First-principles data

- SnSi2Ge3N8 (Pm, no. 6): r²SCAN calculated energy band gap 2.7 eV
- Pb3SnI8 (P2/m, no. 10): r2SCAN+D3(BJ) calculated energy band gap 2.3 eV
- titanium dioxide (TiO2) (P6222, no. 180): HSE calculated energy band gap 5.0 eV; vs experiment: TiO2 (TiO2(B)): band gap = 3.0 eV (n-type)
- Al7InGa2P10 (Pm, no. 6): r2SCAN+D3(BJ)-ATM calculated energy band gap 1.8 eV
- Ti2HfVO8 (Pm): PBE+U calculated energy band gap 2.1 eV
- In2SeS (Cm, no. 8): HSE06@PBE calculated energy band gap 1.2 eV
- B4N3P (R-3m, no. 166), 2D form, layer count 2: r2SCAN+D3(BJ) calculated energy band gap 3.3 eV
- PbSnSTe (R3m, no. 160): GGA-PBE calculated energy band gap 0.3 eV
- sodium niobate (NaNbO3) (R3c, no. 161), (11-20) surface plane, 5.4 Å thick film: DFT-LDA calculated energy band gap 3.4 eV; vs experiment: bulk NaNbO3 (Pbcm): band gap = 3.28 eV (approximate)
- SiC3 (P-4m2, no. 115): GGA-PBE calculated energy band gap 1.3 eV
- silica (SiO2), (001) thin film, slab thickness of about 9 Å: SCAN calculated energy band gap 4.0 eV
- Si4Ge3Sn (Pm): optB86b-vdW calculated energy band gap 0.0 eV
- Ta2AsP (Imm2, no. 44), (010) surface plane, 6.8 Å thick film: GGA-PBE calculated energy band gap 0.0 eV
- niobium monoxide (NbO) (Pm-3m, no. 221), (110) surface plane, 7.9 Å thick film: r²SCAN calculated energy band gap 0.0 eV; vs experiment: bulk NbO (NaCl type, Pm-3m): band gap = 0 eV (a metal, no gap)
- vacancy-ordered double perovskite rubidium hexaiodoplatinate: HSE06@PBE calculated energy band gap 1.0 eV; vs experiment: band gap = 1.33 eV (powder)
- WMoS4 (Pmma): HSE06@PBE calculated energy band gap 1.3 eV; vs experiment: WMoS4 (alloy, P63/mmc): band gap = 1.4 eV (photoluminescence at ambient conditions)
- Mn2HgS3 (Imm2), (100) surface, 6.1 Å film: revPBE (remark: doubtful: so small a gap may close between the k-points) calculated energy band gap 0.0 eV
- face-centered cubic aluminum: PW91 calculated energy band gap 0.0 eV; vs experiment: band gap = 0 eV (a metal, no gap)
- MoSeTe (R3m, no. 160): rVV10 calculated energy band gap 0.5 eV
- Mo3CrN4 (P-3m1, no. 164): RPBE calculated energy band gap 0.0 eV
- AlGaN2 (P-4m2, no. 115), (100) surface plane, 4.7 Å thick film: PBE0 calculated energy band gap 3.3 eV
- NaSbTeSe (P2/m, no. 10): PBE0@PBE calculated energy band gap 1.6 eV
- wurtzite indium nitride, (10-10) surface plane, 12.2 Å thick film: GGA-PBEsol calculated energy band gap 0.2 eV; vs experiment: bulk InN (wurtzite, P63mc): band gap = 0.7 eV (298 K, approximate)
- Zr3Se2S4, 2D form: GLLB-SC calculated energy band gap 1.8 eV